First-principles data

formula	space group	system	functional	calculated band gap [eV]	lab value
LaCo4B4(001) surface	P42/n, tetragonal	film thickness 7.5 Å	HSE06	0.00	-
Ba6PtS5	C2/m	(010) surface, 6.7 Å film	HSE12s+SOC	1.58	-
Ti5WCo4(110) surface	P4/mmm, tetragonal	film thickness 4.3 Å	HISS	0.00	-
FeAuZn(001) surface	P4/nmm, tetragonal	film thickness 9.5 Å	HSE12s	0.00	-
Pt7Ni4	P-1, triclinic	-	PBEsol+SOC	0.00	-
L12 Pd3Fe	Pm-3m, cubic	-	r2SCAN	0.00	band gap = 0 eV (a metal, no gap)
MgLaPdSi2(100) surface	I-4m2, tetragonal	film thickness 12.5 Å	PBEsol	0.00	-
Fr2Se	Fm-3m, cubic	-	r2SCAN	1.62	-
Sr2SnSb2(100) surface	P4/mbm, tetragonal	film thickness 16.4 Å	HSE06	0.00	-
TaRhAl2(110) surface	P4/mmm, tetragonal	film thickness 12.4 Å	HSEsol	0.00	-
CuAl8(110) surface	I4/mmm, tetragonal	film thickness 11.9 Å	HISS	0.00	-
Li6AsSb(11-20) surface	P-6m2, hexagonal	film thickness 11.2 Å	PBEsol	0.77	-
Ni3GeSi(11-20) surface	P-6m2, hexagonal	film thickness 11.4 Å	HSE06	0.00	-
MnAu2Sn6(001) surface	Immm, orthorhombic	film thickness 7.1 Å	r2SCAN	0.00	-
ZrNiGe	P63mc	-	LDA	0.00	-
CaNi2SiAs(100) surface	I4mm, tetragonal	film thickness 4.0 Å	r2SCAN	0.00	-
La4PdPt3P2As2O4	Fmm2, orthorhombic	-	PBEsol+DMFT	0.00	-
CoNi3B4	Cm, monoclinic	-	LDA	0.00	-
Ba3Ag2Sn2	-	(001) film, about 8 Å thick, orientation given in the ordered crystal's axes, with silicon in place of the outermost tin	rMS-RPBEl	0.00	-
RaF2(110) surface	Fm-3m, cubic	film thickness 4.5 Å	r2SCAN+D4+SOC	6.06	-
AgZnAsO4(100) surface	I-4, tetragonal	film thickness 12.4 Å	TASK	2.43	-
LiO	P-6m2	(11-20) surface, 9.3 Å film	HSE12	4.34	bulk LiO (P63/mmc): optical gap = 3.0 eV (powder, 295 K, UV/Vis diffuse reflectance)
Ga2SiSe	I-42d	(110) surface, 10.0 Å film	r2SCAN+rVV10	0.94	-
La3Co2Ga3	C2/m	(010) surface, 8.7 Å film	HSE06	0.00	-